According to HSEsol, MgMnCu$_{2}$N (P4/mmm, no. 123) has a calculated band-gap energy of 0.00 eV.
At the GGA-PBEsol level, Ti4Zr4CN (C2/m) shows a density ρ of 5.960 g/cm^3, an average distance from each atom to its closest neighbor of 2.446 Å, a unit-cell parameter a of 20.54 Å, a lattice parameter b of 3.080 Å, a cell length c of 5.195 Å and a cell angle beta (conventional cell) of 99.06 degrees.
At the PET-MAD-S 1.6 (machine-learned potential) level, Ca$_{3}$NbAu$_{4}$ (P4/mmm, no. 123) shows a V/N of 21.8 A^3/atom.
At the PET-MAD-S 1.6 (machine-learned potential) level, In2SeS (P2/m) (remark: doubtful: it relaxed to a cell whose proportions differ from the given one's by over 8%; without LO-TO splitting) shows a maximum zone-center phonon frequency (no LO-TO splitting) of 316 1/cm.
According to r²SCAN, Ti$_{3}$TaMn$_{4}$ (Pmmm, no. 47) has a unit-cell parameter a of 2.988 Å, a lattice parameter b of 4.235 Å, a cell length c of 8.405 Å, a density ρ of 8.498 g/cm^3 and an average distance from each atom to its closest neighbor of 2.566 Å.
At the MACE-MPA-0 (machine-learned potential) level, Cu$_{2}$AlIn$_{5}$P$_{4}$S$_{4}$ (I$\bar{4}$2m, no. 121) shows an incompressibility of 68 GPa.
According to PET-OMat-S (machine-learned potential), ordered ScP$_{0.5}$Sb$_{0.5}$ (P6$_{3}$/mmc, no. 194) has a min. optical phonon freq. at Γ (imag. as negative) of 75.55 1/cm.
According to GGA-PBEsol, Rb2ZnSnTe4 (I-42m) (on the lattice of Rb2CdSnTe4) has a shear modulus (VRH average) of 8.55 GPa, a Hill-averaged Young's modulus of 21.73 GPa, a C11 of 28.17 GPa, a C12 of 10.04 GPa and a C13 of 5.23 GPa.
At the r²SCAN level, LiMgPdSn-type MnFeCoGa ((001) in-plane biaxial strain of +1.5%) shows a magnetic moment of 1.74 Bohr magnetons per atom. Experimentally, unstrained MnFeCoGa (F-43m) has a saturation moment per atom of 0.8 μB (5 K, SQUID magnetometry).
At the HSE level, Sc$_{2}$NbVO$_{8}$ (Amm2, no. 38) shows a calculated lowest direct bandgap of 4.862 eV.
According to TASK, SrPS$_{4}$ (P$\bar{1}$, no. 2) (remark: doubtful) has an average electron effective mass of 1.90 mₑ.
At the GGA-PBEsol level, Cd$_{2}$FeHgTe$_{4}$ (Pmm2, no. 25) shows a magnetic moment of 0.00 Bohr magnetons per atom.
According to r2SCAN+D3(BJ), K$_{2}$SnI$_{6}$ (P4/mnc, no. 128) (remark: doubtful: it includes the strain energy of another functional's geometry) has an energy per atom referenced to the Fm$\bar{3}$m structure of -26.57 meV atom⁻¹.
At the BLYP level, ZrNiGe (P4/nmm) shows a heat of formation of -0.64 eV atom⁻¹.
According to r²SCAN, NbCo3Si4 (R3) has a density of states within about 0.2 eV of the Fermi energy of 0.804 states/eV per atom.
At the PET-OMAD-S (machine-learned potential) level, Ti$_{3}$TaC$_{2}$N$_{2}$ (R$\bar{3}$m, no. 166) ((10$\bar{1}$0) plane strained biaxially by +2.25%, remaining dimensions unchanged) shows a strain energy per atom of 18.38 meV atom⁻¹ and an average of the two in-plane principal stresses (tension taken as positive) of 12.74 GPa.